First-principles data

## HfNb3O8 in Immm, -3% biaxial strain in the (001) plane
DFT (PBE) results
lattice constant a: 5.938 angstrom
unit-cell parameter b: 6.658 angstrom
lattice parameter c: 7.067 angstrom
mass per unit volume: 6.956 g/cm³
average nearest-neighbor distance: 2.003 angstrom
minimum first-shell coordination distance d_min of O: 1.964 angstrom

## Bi3SbTe6, isolated sheet
DFT (PBEsol) results
lattice constant a: 4.314 angstrom
unit-cell parameter b: 7.491 angstrom
average nearest-neighbor distance: 3.041 angstrom
geometric thickness (center to center of the outermost atoms): 7.482 angstrom

## beta-InSe in P63/mmc, started as P63/mmc
PBE+D3(BJ) results
lattice constant a: 4.032 angstrom
lattice parameter c: 16.77 angstrom
mass per unit volume: 5.453 g/cm³
average nearest-neighbor distance: 2.660 angstrom
shortest In nearest-neighbor distance: 2.660 angstrom
measured: a = 4, c = 16.62 Å (β, exfoliated flakes, X-ray diffraction), density 5.55 g/cm³ (hexagonal)

## ordered Sn0.125Si0.875 in #146, at 1.5 GPa
DFT (PBEsol) results
lattice constant a: 9.598 angstrom
lattice parameter c: 5.670 angstrom
mass per unit volume: 3.473 g/cm³
average nearest-neighbor distance: 2.371 angstrom
minimum first-shell coordination distance d_min of Si: 2.328 angstrom
maximum distance from Si to its first-shell neighbors: 2.806 angstrom

## Cl8I3Sb in #2
PBE+D3(BJ) results
lattice constant a: 7.103 angstrom
unit-cell parameter b: 7.124 angstrom
lattice parameter c: 7.699 angstrom
mass per unit volume: 3.410 g/cm³
average nearest-neighbor distance: 2.448 angstrom
minimum first-shell coordination distance d_min of I: 2.386 angstrom
measured: a = 7.09 Å (single crystal, single-crystal X-ray diffraction, on the paper's own axes)

## Co9NbTaTi in #38, -3% axial strain in the [001] direction
DFT (PBE) results
lattice constant a: 3.660 angstrom
unit-cell parameter b: 5.118 angstrom
lattice parameter c: 14.95 angstrom
mass per unit volume: 10.11 g/cm³
average nearest-neighbor distance: 2.475 angstrom
minimum first-shell coordination distance d_min of Ti: 2.470 angstrom

## NiPd5Te6 in #164, -1.5% axial strain in the [0001] direction
DFT (PBE) results
lattice constant a: 4.203 angstrom
lattice parameter c: 16.74 angstrom
mass per unit volume: 8.793 g/cm³
average nearest-neighbor distance: 2.762 angstrom
minimum first-shell coordination distance d_min of Ni: 2.679 angstrom
maximum distance from Ni to its first-shell neighbors: 2.726 angstrom

## GaAl4P3As2 in Imm2
DFT (PBE) results
lattice constant a: 3.958 angstrom
unit-cell parameter b: 19.78 angstrom
lattice parameter c: 5.595 angstrom
mass per unit volume: 3.188 g/cm³
average nearest-neighbor distance: 2.403 angstrom
minimum first-shell coordination distance d_min of P: 2.386 angstrom